{"formula": "PaZn3", "sg": "P6_3/mmc", "xc": "DFT (r2SCAN)", "volume [Å³ per atom]": 18.3}
{"formula": "Pb3SnTe4", "sg": "P4/mmm", "xc": "r²SCAN+rVV10", "volume [Å³ per atom]": 33.6}
{"formula": "Sn5Se6", "sg": "C2/m", "xc": "r²SCAN+rVV10", "volume [Å³ per atom]": 27.2}
{"formula": "BaSbAs2", "sg": "C2/m", "xc": "optB86b-vdW", "volume [Å³ per atom]": 29.4}
{"formula": "TlNbSe2", "sg": "P-6m2", "xc": "DFT (r2SCAN)", "volume [Å³ per atom]": 23.1}
{"formula": "ScRhSe", "sg": "F-43m", "xc": "DFT (r2SCAN)", "volume [Å³ per atom]": 18.4}
{"formula": "Cr9FeB6", "sg": "I4/m", "xc": "DFT (r2SCAN)", "volume [Å³ per atom]": 9.1}
{"formula": "HfZn3", "sg": "Pm-3m", "case": "no spin", "xc": "DFT (r2SCAN)", "volume [Å³ per atom]": 16.0}
{"formula": "chalcopyrite MgSiN2", "sg": "I-42d", "xc": "DFT (r2SCAN)", "volume [Å³ per atom]": 10.6}
{"formula": "Y3Cu2", "sg": "P4/mbm", "xc": "DFT (r2SCAN)", "volume [Å³ per atom]": 23.5}
{"formula": "AgPt2Se3", "sg": "P-3m1", "xc": "hybrid DFT (HSE06)", "volume [Å³ per atom]": 21.1}
{"formula": "verneite (Na2Ca3Al2F14)", "xc": "DFT (r2SCAN)", "volume [Å³ per atom]": 12.6, "measured": "volume = 12.85 Å³/atom (diffraction)"}
{"formula": "Si2SeS", "sg": "P2_1/m", "xc": "r²SCAN+rVV10", "volume [Å³ per atom]": 20.4}
{"formula": "AgAuZn2", "sg": "Fm-3m", "xc": "DFT (r2SCAN)", "volume [Å³ per atom]": 15.5, "measured": "volume = 15.60 Å³/atom (diffraction)"}
{"formula": "TiVO4", "sg": "C2221", "xc": "r²SCAN+U", "volume [Å³ per atom]": 11.2}
{"formula": "Ti5GaSb2", "sg": "I4/mcm", "xc": "DFT (r2SCAN)", "volume [Å³ per atom]": 17.6}
{"formula": "Li2GeVO5", "sg": "P4/nmm", "xc": "DFT (r2SCAN)", "volume [Å³ per atom]": 10.6}
{"formula": "Pb4Zr3TiO12", "sg": "Pm", "xc": "DFT (r2SCAN)", "volume [Å³ per atom]": 14.2}
{"formula": "MgB2O4", "sg": "C2/c", "xc": "r²SCANh", "volume [Å³ per atom]": 7.8}
{"formula": "ZrB", "sg": "R-3m", "xc": "DFT (r2SCAN)", "volume [Å³ per atom]": 13.9}
{"formula": "Au3PSe4", "sg": "Pmn21", "xc": "DFT (r2SCAN)", "volume [Å³ per atom]": 24.7}
{"formula": "gamma-MgH2", "sg": "Pbcn", "xc": "DFT (r2SCAN)", "volume [Å³ per atom]": 9.9, "measured": "MgH2 (P42/mnm): volume = 10.27 Å³/atom (diffraction)"}
{"formula": "Ba3PbCl8", "sg": "I4/mmm", "xc": "DFT (r2SCAN)", "volume [Å³ per atom]": 31.8}
{"formula": "BaMn2Fe4O11", "sg": "Cc", "xc": "r²SCAN+U", "volume [Å³ per atom]": 10.9}